ZnGeAs$_{2}$ (zinc germanium arsenide) in #33 by PET-OMat-S+D3(BJ) (machine-learned potential) => atomic volume 22.6 Å³ per atom; vs lab value: ZnGeAs2 (I-42d): volume 22.40 Å³/atom (diffraction)
HfTi$_{3}$CN$_{3}$ in #38 by PET-OMat-S (machine-learned potential) => atomic volume 10.4 Å³ per atom
InBi (indium bismuthide) in #194 by PBEsol => atomic volume 30.0 Å³ per atom; vs lab value: InBi (P4/nmm): volume 29.88 Å³/atom (diffraction)
rutile tin dioxide in #136, uniaxial strain ε = -1% along [001] by LDA => atomic volume 12.2 Å³ per atom; vs lab value: unstrained SnO2 (P42/mnm): volume 11.92 Å³/atom (diffraction)